DFT results

crystal  symmetry  case  functional  result  measured
cubic WZr3  Pm-3n  -  DFT (r2SCAN)  electronic DOS in a window of about ±0.2 eV centered on the Fermi energy 1.578 states/eV per atom  -
monoclinic CCaN2  C2/m  -  DFT (PBEsol)  elastic constant C11 103.0 GPa; elastic constant C12 38.42 GPa; elastic constant C13 56.79 GPa; elastic constant C33 212.6 GPa; elastic constant C44 6.70 GPa  -
rhombohedral AgPSn  R3m  -  hybrid DFT (HSE06)  ΔH_f 0.01 eV/atom  -
orthorhombic Au2K2S3Se  Amm2  -  DFT (PBEsol)  conduction-band effective mass 0.65 m_0  -
δ′-NNb  -  uniaxially strained by +1.6% along [0001], zero transverse strain  DFT (r2SCAN)  average distance from each atom to its closest neighbor 2.225 angstrom; smallest first-neighbour distance of nitrogen 2.225 angstrom; maximum first-shell bond length around nitrogen 2.225 angstrom  -
cubic CaO4Sc2  Fd-3m  -  hybrid DFT (HSE06)  theoretical minimum vertical band gap 5.801 eV; directionally averaged hole effective mass (harmonic mean) 1.520 m_0  -
2H-Se2W  P6_3/mmc  [11-20]–[0001] shear strain: +4.5%  GW (G₀W₀@PBE)  theoretical energy band gap 1.51 eV  unstrained Se2W (P63/mmc): band gap 1.16 eV (single crystal, indirect, photocurrent spectroscopy)
LiHgBr3  C2/m  -  HSE06+D3(BJ)  theoretical minimum vertical band gap 3.028 eV  -
fcc Ir  Fm-3m  +0.8% biaxial strain in the (111) plane  PET-OMAD-S (machine-learned potential)  energy difference ΔE with respect to the unstrained lattice 4.693 meV per atom; mean in-plane stress σ_∥ (positive = tensile) 6.542 GPa  -
tetragonal Al3Nb  P4/mmm  -  DFT (r2SCAN)  density 4.401 g cm⁻³; average distance from each atom to its closest neighbor 2.781 angstrom; unit-cell edge length a 2.781 angstrom; c 8.481 angstrom; average distance from the Nb site to its 12 nearest neighbors 2.851 angstrom  Al3Nb (I4/mmm): density 4.54 g/cm³
kyawthuite (BiO4Sb)  C2/c  -  hybrid DFT (HSE06)  volume per atom 13.4 Å^3/atom  volume 12.86 Å³/atom (293 K, diffraction)
CdZnSnSe4  I-4  -  DFT (PBEsol)  volume per atom 26.4 Å^3/atom  -